Relaxed structures from a DFT study of Nb on Ga's site in GaP (F-43m)

They can include metastable forms and reference structures, such as a clean host or a free molecule. Learned potentials proposed many of the starting structures, and made any amorphous part.

A periodic cell (Ga63NbP64, charge -1, atomic moments summing to 1.8 μB), relaxed in r2SCAN:
128
Lattice="-10.904 0 10.904 0 10.904 10.904 -10.904 10.904 0" pbc="T T T"
Ga -2.721 5.445 2.723
Ga -10.91 8.178 2.732
P -4.088 4.087 4.089
P -6.814 6.814 4.09
P -9.537 9.541 4.091
P -12.266 12.265 4.091
Ga -5.452 5.451 5.453
Ga -8.18 8.179 5.453
Ga -16.355 10.903 5.453
Ga -10.901 10.902 5.452
Ga -13.626 13.627 5.45
Ga -10.903 16.355 5.455
P -6.815 4.087 6.816
P -9.54 6.813 6.819
P -4.088 6.814 6.816
P -12.266 9.539 6.818
P -6.815 9.539 6.817
P -14.991 12.267 6.817
P -9.54 12.266 6.818
P -12.268 14.992 6.818
Ga -2.765 10.893 8.138
Ga -8.181 5.446 8.183
Ga -13.632 5.454 8.177
Ga -16.356 8.175 8.178
Ga -10.904 8.177 8.179
Ga -5.451 8.177 8.182
Ga -13.629 10.903 8.178
Ga -8.178 10.903 8.179
Ga -16.358 13.627 8.182
Ga -10.903 13.63 8.179
Ga -5.453 13.631 8.176
Ga -13.625 16.362 8.183
P -9.54 4.081 9.544
P -12.266 6.813 9.543
P -6.817 6.813 9.542
P -14.99 9.539 9.541
P -9.541 9.539 9.543
P -4.091 9.538 9.541
P -17.718 12.265 9.542
P -12.266 12.265 9.542
P -6.816 12.266 9.542
P -14.99 14.992 9.541
P -9.54 14.992 9.542
P -12.265 17.724 9.543
Ga -10.903 5.447 10.905
Ga -19.079 8.18 10.898
Ga -13.629 8.177 10.904
Ga -8.178 8.177 10.906
Ga -16.357 10.902 10.906
Ga -10.904 10.903 10.905
Ga -5.451 10.903 10.903
Ga -19.077 13.625 10.923
Ga -13.629 13.63 10.905
Ga -8.178 13.63 10.904
Ga -2.758 13.655 10.899
Ga -16.353 16.355 10.906
Ga -10.902 16.361 10.906
Ga -5.459 16.362 10.903
Ga -13.626 19.089 10.921
P -12.264 4.081 12.267
P -14.989 6.813 12.268
P -9.54 6.812 12.268
P -17.718 9.541 12.271
P -12.265 9.539 12.267
P -6.816 9.539 12.268
P -20.397 12.263 12.317
P -14.991 12.266 12.268
P -9.541 12.265 12.267
P -4.089 12.265 12.269
P -17.711 14.999 12.267
P -12.266 14.992 12.268
P -6.816 14.991 12.269
P -14.998 17.713 12.266
P -9.54 17.723 12.268
P -12.263 20.426 12.289
Ga -16.356 8.179 13.628
Ga -10.902 8.177 13.63
Ga -13.629 10.903 13.63
Ga -8.178 10.903 13.63
Ga -21.789 13.626 13.636
Ga -16.354 13.631 13.634
Ga -10.904 13.63 13.63
Ga -5.449 13.626 13.628
Ga -19.08 16.355 13.632
Ga -13.629 16.358 13.632
Ga -8.181 16.359 13.627
Ga -16.355 19.08 13.63
Ga -13.627 21.791 13.63
Ga -19.062 10.91 13.651
P -12.266 6.813 14.991
P -14.991 9.539 14.993
P -9.539 9.539 14.992
P -17.702 12.272 15.009
P -12.267 12.266 14.992
P -6.815 12.266 14.993
P -20.444 15 15.001
P -14.991 14.996 14.992
P -9.539 14.992 14.992
P -17.718 17.719 14.993
P -12.269 17.712 15.002
P -14.999 20.445 15
Ga -10.905 16.362 16.349
Ga -13.626 8.177 16.356
Ga -16.361 10.908 16.351
Ga -10.905 10.903 16.356
Ga -19.078 13.631 16.358
Ga -13.632 13.631 16.355
Ga -8.18 13.626 16.358
Ga -16.356 16.356 16.356
Ga -19.081 19.08 16.358
Ga -13.63 19.079 16.356
P -12.267 9.538 17.716
P -15.017 12.271 17.696
P -9.54 12.265 17.718
P -17.72 14.996 17.721
P -12.27 15.013 17.7
P -20.445 17.712 17.713
P -14.994 17.72 17.719
P -17.712 20.445 17.713
Ga -10.908 13.656 19.049
Ga -19.08 16.358 19.083
Ga -21.791 19.088 19.085
Ga -19.083 21.791 19.085
P -12.409 12.375 20.3
P -15.012 15.012 20.443
P -17.711 17.713 20.444
P -20.427 20.427 20.448
Nb -10.979 11.006 21.736

A periodic cell (Ga63NbP64, charge +1, atomic moments summing to 0.7 μB), relaxed in r2SCAN with forces of up to 0.13 eV/Å left:
128
Lattice="-10.904 0 10.904 0 10.904 10.904 -10.904 10.904 0" pbc="T T T"
Ga -2.756 2.759 0.025
Ga -5.448 5.446 0.007
Ga -8.137 8.134 0.019
Ga -5.457 2.729 2.731
Ga -8.173 5.444 2.732
Ga -2.734 5.459 2.734
Ga -5.448 8.175 2.732
Ga -8.159 10.883 2.743
Ga -2.758 0.032 2.756
Ga -0.027 2.759 2.756
Ga -10.884 8.139 2.759
P -4.091 4.087 4.091
P -6.815 6.813 4.089
P -9.541 9.539 4.092
P -12.266 12.266 4.098
Ga -8.174 2.729 5.448
Ga -0.008 5.448 5.448
Ga -5.453 0.008 5.452
Ga -2.731 2.729 5.455
Ga -10.897 5.447 5.455
Ga -5.452 5.452 5.451
Ga -13.626 8.178 5.455
Ga -8.173 8.175 5.453
Ga -2.732 8.175 5.45
Ga -10.903 10.901 5.457
Ga -5.452 10.896 5.452
Ga -8.181 13.626 5.457
P -6.813 4.088 6.813
P -9.54 6.817 6.812
P -4.09 6.812 6.814
P -12.267 9.54 6.816
P -6.816 9.54 6.814
P -14.991 12.265 6.815
P -9.542 12.263 6.816
P -12.266 14.988 6.814
Ga -8.147 0.032 8.147
Ga -10.88 2.757 8.149
Ga -0.021 8.139 8.144
Ga -5.447 2.729 8.172
Ga -2.731 5.443 8.171
Ga -13.63 5.461 8.178
Ga -8.171 5.459 8.169
Ga -16.352 8.178 8.181
Ga -10.902 8.178 8.177
Ga -5.456 8.175 8.171
Ga -13.629 10.904 8.179
Ga -8.179 10.902 8.178
Ga -2.746 10.882 8.159
Ga -10.905 13.627 8.179
Ga -5.458 13.627 8.181
Ga -8.18 16.345 8.179
P -9.537 4.103 9.536
P -12.267 6.818 9.541
P -6.814 6.815 9.539
P -14.992 9.54 9.541
P -9.541 9.54 9.54
P -4.096 9.538 9.54
P -17.708 12.267 9.541
P -12.267 12.265 9.541
P -6.816 12.263 9.542
P -14.993 14.989 9.54
P -9.542 14.988 9.543
P -12.271 17.704 9.538
Ga -8.147 2.761 10.878
Ga -5.456 5.447 10.895
Ga -10.904 5.46 10.904
Ga -2.766 8.136 10.883
Ga -13.631 8.178 10.906
Ga -8.178 8.178 10.901
Ga -16.35 10.901 10.904
Ga -10.904 10.903 10.904
Ga -5.458 10.901 10.903
Ga -13.63 13.628 10.902
Ga -8.178 13.627 10.905
Ga -10.904 16.348 10.904
Nb -10.9 21.75 10.907
P -12.272 4.104 12.271
P -14.995 6.815 12.269
P -9.541 6.818 12.267
P -17.712 9.537 12.268
P -12.268 9.54 12.267
P -6.816 9.539 12.266
P -20.434 12.324 12.271
P -14.992 12.263 12.265
P -9.541 12.265 12.267
P -4.1 12.268 12.266
P -17.713 14.999 12.274
P -12.266 14.988 12.265
P -6.815 14.989 12.268
P -15.006 17.7 12.273
P -9.537 17.704 12.27
P -12.325 20.381 12.313
Ga -8.178 5.461 13.63
Ga -10.906 8.178 13.63
Ga -5.456 8.178 13.626
Ga -13.63 10.902 13.629
Ga -8.179 10.904 13.628
Ga -16.351 13.626 13.626
Ga -10.904 13.627 13.629
Ga -13.629 16.345 13.628
P -12.269 6.817 14.995
P -14.992 9.54 14.994
P -9.541 9.54 14.992
P -17.72 12.271 14.992
P -12.266 12.263 14.992
P -6.817 12.265 14.992
P -20.438 14.998 14.998
P -14.996 14.99 14.994
P -9.542 14.988 14.993
P -17.718 17.721 14.995
P -12.272 17.702 15.002
P -14.998 20.438 14.998
Ga -10.905 10.901 16.35
Ga -13.628 13.627 16.349
Ga -8.182 8.178 16.352
Ga -16.356 16.357 16.356
P -12.267 9.539 17.715
P -14.992 12.272 17.72
P -9.543 12.266 17.709
P -17.717 14.99 17.716
P -12.275 14.997 17.714
P -20.44 17.703 17.709
P -14.994 17.721 17.716
P -17.714 20.438 17.714
P -12.275 12.317 20.444
P -14.998 14.998 20.437
P -17.706 17.699 20.438
P -20.388 20.38 20.398

A periodic cell (Ga26NbP27, charge +2), relaxed in HSE06:
54
Lattice="-8.178 0 8.178 0 8.178 8.178 -8.178 8.178 0" pbc="T T T"
Ga -5.403 5.412 0.044
Ga -2.753 2.76 0.059
Ga -5.453 2.745 2.728
Ga -2.734 5.457 2.733
Ga -2.775 0.071 2.773
Ga -0.054 2.764 2.755
Ga -8.139 5.412 2.775
Ga -5.421 8.149 2.756
P -4.089 4.093 4.089
P -6.818 6.824 4.099
P -9.536 9.544 4.108
Ga -5.404 0.071 5.403
Ga -2.726 2.742 5.448
Ga -8.125 2.759 5.428
Ga -0.046 5.41 5.4
Ga -5.446 5.457 5.442
Ga -2.751 8.144 5.428
Ga -10.892 5.468 5.466
Ga -8.177 8.182 5.468
Ga -5.465 10.899 5.465
P -6.816 4.113 6.816
P -9.538 6.822 6.819
P -4.104 6.823 6.816
P -12.244 9.545 6.817
P -6.818 9.542 6.818
P -9.534 12.259 6.82
Ga -5.42 2.766 8.118
Ga -2.777 5.41 8.127
Ga -8.178 5.473 8.178
Ga -10.888 8.182 8.178
Ga -5.469 8.182 8.177
Ga -8.178 10.893 8.177
Nb -8.156 16.237 8.199
P -9.539 4.114 9.541
P -12.254 6.824 9.539
P -6.818 6.822 9.538
P -9.538 9.542 9.538
P -4.112 9.546 9.538
P -15.015 9.567 9.509
P -6.823 12.262 9.535
P -12.277 12.259 9.555
P -9.622 14.956 9.601
Ga -5.465 5.468 10.889
Ga -8.18 8.182 10.887
Ga -10.891 10.898 10.89
P -6.82 9.545 12.247
P -9.538 6.823 12.254
P -12.263 9.568 12.271
P -14.977 12.259 12.256
P -9.557 12.256 12.281
P -12.266 14.982 12.267
P -14.926 14.956 14.918
P -9.494 9.533 15.05
P -12.253 12.256 14.979

A periodic cell (Ga26NbP27, charge +1, net moment 1 μB), relaxed in HSE06:
54
Lattice="-8.178 0 8.178 0 8.178 8.178 -8.178 8.178 0" pbc="T T T"
Ga -2.733 2.747 0.034
Ga -5.405 5.412 0.023
Ga -5.452 2.734 2.73
Ga -0.032 2.757 2.743
Ga -2.732 5.465 2.736
Ga -5.443 8.171 2.733
Ga -2.758 0.045 2.757
Ga -8.16 5.418 2.759
P -4.088 4.093 4.089
P -6.821 6.824 4.087
P -9.537 9.545 4.097
Ga -5.421 0.045 5.423
Ga -8.149 2.75 5.44
Ga -2.727 2.734 5.449
Ga -0.021 5.423 5.42
Ga -5.447 5.465 5.44
Ga -2.733 8.171 5.445
Ga -10.895 5.459 5.461
Ga -8.179 8.182 5.458
Ga -5.459 10.901 5.461
P -6.812 4.115 6.807
P -9.538 6.821 6.816
P -4.095 6.824 6.815
P -12.256 9.546 6.817
P -6.816 9.54 6.817
P -9.539 12.261 6.818
Ga -5.439 2.756 8.141
Ga -2.769 5.418 8.152
Ga -8.178 5.465 8.178
Ga -10.897 8.182 8.176
Ga -5.459 8.182 8.179
Ga -8.178 10.898 8.177
Nb -8.164 16.25 8.19
P -9.545 4.114 9.548
P -12.262 6.823 9.54
P -6.817 6.821 9.54
P -9.539 9.54 9.539
P -4.1 9.546 9.54
P -15.009 9.6 9.519
P -12.28 12.256 9.547
P -6.816 12.261 9.539
P -9.618 14.933 9.598
Ga -5.461 5.461 10.895
Ga -8.177 8.182 10.898
Ga -10.898 10.902 10.893
P -9.536 6.824 12.268
P -6.819 9.545 12.26
P -12.266 9.558 12.267
P -14.984 12.259 12.261
P -9.55 12.255 12.277
P -12.266 14.987 12.268
P -14.915 14.929 14.937
P -9.514 9.58 15.026
P -12.249 12.25 14.987

A periodic cell (Ga26NbP27, net moment 2 μB), relaxed in HSE06:
54
Lattice="-8.178 0 8.178 0 8.178 8.178 -8.178 8.178 0" pbc="T T T"
Ga -5.427 5.433 0.005
Ga -2.741 0.012 2.74
Ga -5.452 2.731 2.727
Ga -8.175 5.433 2.751
P -4.088 4.093 4.09
P -6.813 6.821 4.088
P -9.54 9.546 4.089
Ga -5.437 0.012 5.438
Ga -8.176 2.736 5.449
Ga -0.004 5.435 5.429
Ga -2.725 2.731 5.452
Ga -10.9 5.458 5.456
Ga -5.452 5.459 5.451
Ga -8.179 8.183 5.45
Ga -5.456 10.907 5.456
P -6.813 4.097 6.812
P -9.539 6.82 6.817
P -4.089 6.821 6.812
P -12.264 9.546 6.815
P -6.816 9.542 6.817
P -9.54 12.269 6.815
Ga -10.907 2.736 8.183
Ga -5.446 2.739 8.171
Ga -2.749 5.435 8.171
Ga -8.178 5.456 8.178
Ga -10.905 8.183 8.177
Ga -5.451 8.182 8.179
Ga -8.178 10.908 8.178
Nb -8.171 16.293 8.185
P -9.542 4.097 9.544
P -12.266 6.821 9.544
P -6.816 6.82 9.54
P -9.539 9.542 9.54
P -4.09 9.546 9.542
P -12.274 12.262 9.542
P -6.815 12.269 9.542
P -14.965 9.579 9.567
P -9.598 14.936 9.596
Ga -8.182 2.739 10.909
Ga -10.904 5.459 10.905
Ga -5.455 5.458 10.9
Ga -13.616 8.191 10.918
Ga -8.177 8.183 10.906
Ga -10.9 10.907 10.9
P -9.542 6.821 12.268
P -6.815 9.546 12.267
P -12.265 9.557 12.269
P -14.991 12.262 12.26
P -9.543 12.261 12.276
P -12.266 14.997 12.267
Ga -10.915 8.191 13.62
P -14.935 14.936 14.938
P -9.563 9.573 14.973
P -12.257 12.26 14.992

A periodic cell (Ga26NbP27, charge -1, net moment 3 μB), relaxed in HSE06 with forces of up to 0.15 eV/Å left:
54
Lattice="-8.178 0 8.178 0 8.178 8.178 -8.178 8.178 0" pbc="T T T"
Ga -5.442 8.175 2.74
P -4.086 4.085 4.091
P -6.815 6.81 4.092
P -9.541 9.542 4.084
Ga -8.176 8.181 5.449
Ga -2.74 8.162 5.433
Ga -5.457 5.45 5.462
Ga -10.897 10.902 5.46
P -6.811 4.07 6.817
P -9.538 6.811 6.816
P -4.085 6.808 6.822
P -12.274 9.541 6.816
P -6.81 9.546 6.816
P -9.538 12.278 6.816
Nb -8.219 0.089 8.139
Ga -8.177 5.438 8.178
Ga -10.907 8.18 8.179
Ga -5.447 8.179 8.179
Ga -13.628 10.895 8.207
Ga -8.175 10.917 8.181
Ga -10.89 13.641 8.201
P -9.537 4.07 9.546
P -12.267 6.813 9.542
P -6.814 6.809 9.543
P -9.541 9.546 9.544
P -4.079 9.537 9.546
P -12.263 12.266 9.536
P -6.811 12.278 9.546
P -9.53 14.983 9.547
P -14.935 9.539 9.6
Ga -10.896 5.451 10.897
Ga -8.177 8.181 10.908
Ga -16.327 10.894 10.907
Ga -10.909 10.907 10.92
Ga -5.454 10.899 10.9
Ga -13.625 13.623 10.908
Ga -8.19 13.643 10.898
Ga -10.89 16.332 10.897
P -9.532 6.805 12.268
P -12.265 9.529 12.268
P -6.808 9.538 12.275
P -14.995 12.266 12.269
P -9.533 12.275 12.265
P -12.265 15.002 12.269
Ga -13.614 10.906 13.624
Ga -8.191 10.911 13.613
Ga -16.331 13.64 13.641
Ga -10.905 13.621 13.63
Ga -13.638 16.332 13.644
P -9.648 9.606 14.883
P -12.271 12.275 15.003
P -14.99 14.985 15.003
Ga -10.919 10.912 16.342
Ga -13.639 13.645 16.345

A periodic cell (Ga26NbP27, charge -2), relaxed in HSE06:
54
Lattice="-8.178 0 8.178 0 8.178 8.178 -8.178 8.178 0" pbc="T T T"
P -4.098 4.075 4.082
P -6.826 6.795 4.071
P -9.554 9.527 4.064
Ga -8.189 8.169 5.424
Ga -10.919 10.869 5.441
Ga -5.462 5.448 5.452
Ga -8.159 13.614 5.479
P -6.818 4.075 6.806
P -9.551 6.807 6.806
P -4.081 6.796 6.814
P -12.296 9.526 6.804
P -6.82 9.522 6.805
P -9.557 12.236 6.801
Ga -5.495 13.618 8.142
Nb -8.197 0.07 8.158
Ga -8.187 5.434 8.17
Ga -10.934 8.169 8.168
Ga -5.439 8.169 8.174
Ga -13.627 10.895 8.198
Ga -8.186 10.894 8.171
Ga -10.873 13.618 8.201
P -9.552 4.075 9.538
P -12.289 6.795 9.53
P -6.822 6.808 9.535
P -9.553 9.522 9.537
P -4.075 9.525 9.539
P -6.815 12.237 9.542
P -12.271 12.275 9.528
P -9.489 14.986 9.484
P -14.968 9.569 9.57
Ga -10.908 5.448 10.893
Ga -13.638 8.184 10.898
Ga -8.184 8.169 10.918
Ga -16.34 10.897 10.91
Ga -10.917 10.909 10.896
Ga -5.454 10.867 10.9
Ga -13.623 13.631 10.91
Ga -8.214 13.616 10.866
Ga -10.869 16.282 10.859
P -9.545 6.795 12.274
P -12.281 9.544 12.255
P -6.817 9.526 12.28
P -15.004 12.275 12.263
P -9.554 12.276 12.252
P -12.277 15.03 12.258
Ga -10.923 8.184 13.612
Ga -13.64 10.909 13.618
Ga -8.208 10.907 13.604
Ga -10.93 13.634 13.607
Ga -13.676 16.283 13.664
P -9.604 9.591 14.927
P -12.285 12.276 14.984
P -15.056 14.985 15.038
Ga -10.929 10.906 16.325

A periodic cell (Ga26NbP27, charge -4), relaxed in HSE06 with forces of up to 0.13 eV/Å left:
54
Lattice="-8.178 0 8.178 0 8.178 8.178 -8.178 8.178 0" pbc="T T T"
Ga -2.539 2.525 0.251
P -6.853 6.859 4.002
P -4.109 4.11 4.069
P -9.546 9.556 4.071
Ga -2.732 2.741 5.447
Ga -5.492 5.507 5.401
Ga -8.18 8.183 5.437
Ga -7.917 2.515 5.651
Ga -2.246 7.697 5.928
P -6.732 4.151 6.838
P -9.529 6.8 6.827
P -6.802 9.529 6.829
P -12.285 9.555 6.81
P -9.548 12.292 6.807
P -4.143 6.707 6.87
Ga -8.153 5.45 8.202
Ga -10.916 8.185 8.178
Ga -5.434 8.157 8.198
Ga -8.181 10.919 8.176
Ga -13.642 10.905 8.258
Ga -10.895 13.621 8.284
P -9.522 15.193 9.345
P -15.184 9.539 9.351
P -12.353 6.86 9.501
P -6.849 12.341 9.511
P -9.52 4.153 9.62
P -6.775 6.786 9.578
P -9.523 9.527 9.559
P -4.134 9.503 9.637
P -12.206 12.195 9.635
Ga -13.715 8.365 10.819
Ga -8.32 13.728 10.803
Ga -10.957 5.506 10.864
Ga -8.154 8.153 10.924
Ga -16.28 10.905 10.889
Ga -5.491 10.937 10.867
Ga -10.882 16.275 10.905
Ga -13.578 13.579 10.957
Ga -10.87 10.83 11.066
P -9.484 6.703 12.211
P -6.717 9.501 12.223
P -12.199 9.355 12.333
P -14.899 12.193 12.326
P -9.374 12.201 12.319
P -12.197 14.911 12.338
Ga -16.249 13.619 13.638
Ga -13.469 10.829 13.661
Ga -10.842 13.47 13.687
Ga -13.63 16.272 13.653
P -10.119 10.062 14.411
P -15.193 15.193 15.015
P -12.216 12.206 15.155
Nb -8.759 8.781 15.777
Ga -13.735 13.728 16.216

A periodic cell (Ga26NbP27, charge -3, net moment 1 μB), relaxed in HSE06 with forces of up to 0.12 eV/Å left:
54
Lattice="-8.178 0 8.178 0 8.178 8.178 -8.178 8.178 0" pbc="T T T"
Ga -2.769 2.781 0.104
P -6.825 6.831 4.033
P -4.098 4.09 4.08
P -9.548 9.535 4.07
Ga -8.068 2.782 5.408
Ga -5.461 5.486 5.429
Ga -8.168 8.178 5.433
Ga -10.906 10.896 5.451
Ga -2.216 7.734 5.961
P -6.764 4.117 6.824
P -9.534 6.815 6.821
P -12.286 9.535 6.809
P -6.801 9.524 6.828
P -9.542 12.268 6.812
P -4.111 6.717 6.889
Ga -8.171 5.446 8.186
Ga -10.921 8.177 8.188
Ga -5.429 8.16 8.195
Ga -13.653 10.867 8.229
Ga -8.173 10.912 8.184
Ga -10.899 13.576 8.283
P -9.49 15.114 9.337
P -12.323 6.834 9.533
P -15.076 9.474 9.462
P -6.82 12.301 9.536
P -9.533 4.117 9.591
P -6.792 6.795 9.564
P -9.527 9.522 9.556
P -4.084 9.529 9.582
P -12.251 12.177 9.618
Ga -8.26 13.73 10.785
Ga -10.929 5.487 10.895
Ga -8.16 8.16 10.928
Ga -13.617 8.309 10.921
Ga -16.307 10.869 10.882
Ga -5.465 10.893 10.89
Ga -13.6 13.586 10.934
Ga -10.85 16.269 10.856
Ga -10.908 10.811 11.032
P -9.467 6.717 12.244
P -9.496 12.314 12.224
P -6.771 9.528 12.272
P -14.914 12.177 12.284
P -12.251 14.996 12.282
P -12.12 9.345 12.412
Ga -13.501 10.809 13.625
Ga -16.251 13.577 13.635
Ga -10.895 13.589 13.64
Ga -13.676 16.268 13.684
P -9.932 10.03 14.594
P -12.311 12.313 15.039
P -15.198 15.116 15.045
Nb -8.579 8.627 15.955
Ga -13.75 13.732 16.275

A periodic cell (Ga26NbP27, charge -1, net moment 1 μB), relaxed in HSE06:
54
Lattice="-8.178 0 8.178 0 8.178 8.178 -8.178 8.178 0" pbc="T T T"
Ga -8.178 10.917 2.747
P -4.088 4.087 4.09
P -6.811 6.814 4.085
P -9.547 9.533 4.077
Ga -8.179 8.181 5.441
Ga -10.908 10.887 5.448
Ga -5.452 5.456 5.456
Ga -8.178 13.623 5.464
P -6.811 4.086 6.815
P -9.539 6.817 6.815
P -4.082 6.812 6.818
P -12.278 9.535 6.809
P -6.812 9.537 6.816
P -9.547 12.254 6.812
Nb -8.173 0.048 8.177
Ga -8.178 5.448 8.178
Ga -10.914 8.181 8.175
Ga -5.441 8.18 8.182
Ga -13.618 10.907 8.189
Ga -8.177 10.907 8.179
Ga -2.74 10.907 8.169
Ga -10.894 13.619 8.192
Ga -5.457 13.617 8.165
P -9.544 4.087 9.542
P -12.272 6.813 9.539
P -6.816 6.817 9.542
P -9.541 9.537 9.543
P -4.077 9.535 9.55
P -12.271 12.274 9.54
P -6.806 12.254 9.547
P -9.522 14.964 9.52
P -14.953 9.592 9.601
Ga -10.904 5.457 10.901
Ga -13.613 8.195 10.919
Ga -8.176 8.181 10.916
Ga -10.901 10.916 10.901
Ga -5.447 10.886 10.91
Ga -13.626 13.638 10.911
Ga -8.178 13.626 10.891
Ga -10.883 16.307 10.885
P -9.544 6.814 12.274
P -6.807 9.533 12.282
P -12.265 9.563 12.267
P -14.996 12.28 12.273
P -9.538 12.283 12.26
P -12.267 15.014 12.267
Ga -10.92 8.195 13.618
Ga -13.632 10.916 13.632
Ga -8.18 10.919 13.609
Ga -10.908 13.639 13.622
Ga -13.648 16.306 13.651
P -9.583 9.597 14.934
P -12.261 12.274 14.992
P -15.009 14.958 15.013

A periodic cell (Ga26NbP27, charge +2), relaxed in DD-RSH-CAM:
54
Lattice="-8.178 0 8.178 0 8.178 8.178 -8.178 8.178 0" pbc="T T T"
Ga -5.403 5.412 0.044
Ga -2.751 2.759 0.058
Ga -5.453 2.746 2.728
Ga -2.735 5.457 2.734
Ga -2.775 0.072 2.773
Ga -0.054 2.762 2.753
Ga -8.139 5.413 2.775
Ga -5.424 8.151 2.754
P -4.089 4.093 4.089
P -6.818 6.825 4.099
P -9.534 9.544 4.109
Ga -5.404 0.072 5.403
Ga -2.725 2.743 5.449
Ga -8.126 2.756 5.431
Ga -0.046 5.411 5.4
Ga -5.446 5.457 5.441
Ga -2.748 8.147 5.43
Ga -10.891 5.468 5.466
Ga -8.177 8.181 5.468
Ga -5.465 10.898 5.465
P -6.817 4.114 6.816
P -9.538 6.822 6.819
P -4.104 6.825 6.815
P -12.243 9.545 6.818
P -6.818 9.543 6.818
P -9.533 12.26 6.821
Ga -5.421 2.764 8.118
Ga -2.777 5.41 8.127
Ga -8.178 5.473 8.178
Ga -10.888 8.181 8.179
Ga -5.469 8.181 8.176
Ga -8.178 10.892 8.178
Nb -8.155 16.232 8.2
P -9.539 4.114 9.54
P -12.255 6.825 9.539
P -6.818 6.823 9.538
P -9.538 9.543 9.538
P -4.113 9.546 9.537
P -15.021 9.562 9.504
P -6.824 12.263 9.534
P -12.277 12.258 9.556
P -9.619 14.959 9.599
Ga -5.465 5.468 10.889
Ga -8.18 8.181 10.886
Ga -10.891 10.898 10.89
P -6.822 9.546 12.246
P -9.539 6.825 12.254
P -12.262 9.569 12.272
P -14.976 12.258 12.255
P -9.558 12.255 12.282
P -12.266 14.981 12.267
P -14.929 14.959 14.921
P -12.252 12.256 14.978
P -9.488 9.527 15.056

A periodic cell (Ga26NbP27, charge +1, net moment 1 μB), relaxed in DD-RSH-CAM:
54
Lattice="-8.178 0 8.178 0 8.178 8.178 -8.178 8.178 0" pbc="T T T"
Ga -2.732 2.745 0.035
Ga -5.403 5.411 0.024
Ga -5.453 2.734 2.73
Ga -0.032 2.756 2.743
Ga -2.732 5.466 2.738
Ga -5.445 8.174 2.731
Ga -2.757 0.046 2.756
Ga -8.16 5.42 2.758
P -4.089 4.093 4.089
P -6.821 6.826 4.085
P -9.536 9.545 4.098
Ga -5.422 0.045 5.423
Ga -8.149 2.748 5.441
Ga -2.726 2.734 5.448
Ga -0.021 5.424 5.421
Ga -5.447 5.466 5.438
Ga -2.731 8.174 5.448
Ga -10.894 5.459 5.461
Ga -8.178 8.181 5.459
Ga -5.458 10.901 5.462
P -6.813 4.116 6.806
P -9.538 6.821 6.816
P -4.095 6.825 6.813
P -12.255 9.546 6.817
P -6.817 9.541 6.817
P -9.539 12.262 6.818
Ga -5.44 2.755 8.14
Ga -2.771 5.418 8.15
Ga -8.178 5.465 8.178
Ga -10.897 8.181 8.177
Ga -5.459 8.182 8.179
Ga -8.178 10.898 8.178
Nb -8.163 16.245 8.191
P -9.544 4.116 9.548
P -12.262 6.824 9.541
P -6.817 6.821 9.539
P -9.539 9.541 9.539
P -4.101 9.546 9.54
P -15.015 9.596 9.512
P -12.282 12.256 9.547
P -6.816 12.261 9.538
P -9.618 14.936 9.592
Ga -5.462 5.461 10.895
Ga -8.178 8.181 10.897
Ga -10.898 10.901 10.893
P -9.536 6.826 12.269
P -6.82 9.544 12.259
P -12.266 9.558 12.267
P -14.983 12.259 12.261
P -9.551 12.255 12.276
P -12.266 14.986 12.268
P -14.916 14.932 14.942
P -9.508 9.575 15.034
P -12.247 12.249 14.986

A periodic cell (Ga26NbP27, net moment 2 μB), relaxed in DD-RSH-CAM:
54
Lattice="-8.178 0 8.178 0 8.178 8.178 -8.178 8.178 0" pbc="T T T"
Ga -5.426 5.433 0.006
Ga -2.74 0.014 2.74
Ga -5.453 2.731 2.727
Ga -8.175 5.433 2.751
P -4.088 4.093 4.09
P -6.813 6.822 4.088
P -9.54 9.546 4.09
Ga -5.437 0.014 5.438
Ga -0.005 5.435 5.429
Ga -8.176 2.735 5.451
Ga -2.725 2.731 5.452
Ga -10.9 5.458 5.456
Ga -5.452 5.46 5.45
Ga -8.179 8.182 5.45
Ga -5.456 10.907 5.456
P -6.813 4.098 6.812
P -9.539 6.82 6.817
P -4.089 6.822 6.812
P -12.264 9.546 6.815
P -6.816 9.542 6.817
P -9.539 12.27 6.816
Ga -10.905 2.735 8.183
Ga -5.448 2.737 8.171
Ga -2.749 5.435 8.17
Ga -8.178 5.456 8.178
Ga -10.905 8.182 8.178
Ga -5.451 8.182 8.179
Ga -8.178 10.908 8.178
Nb -8.17 16.289 8.185
P -9.543 4.098 9.544
P -12.266 6.822 9.544
P -6.816 6.82 9.54
P -9.539 9.542 9.54
P -4.091 9.547 9.541
P -12.275 12.261 9.542
P -6.815 12.27 9.541
P -14.97 9.574 9.562
P -9.596 14.939 9.594
Ga -8.182 2.737 10.907
Ga -10.904 5.46 10.906
Ga -5.456 5.458 10.9
Ga -13.617 8.192 10.917
Ga -8.177 8.182 10.906
Ga -10.9 10.907 10.9
P -9.543 6.822 12.269
P -6.815 9.547 12.267
P -12.265 9.558 12.269
P -14.99 12.262 12.259
P -9.544 12.26 12.277
P -12.266 14.997 12.267
Ga -10.913 8.192 13.621
P -14.937 14.938 14.94
P -9.558 9.568 14.979
P -12.256 12.259 14.991
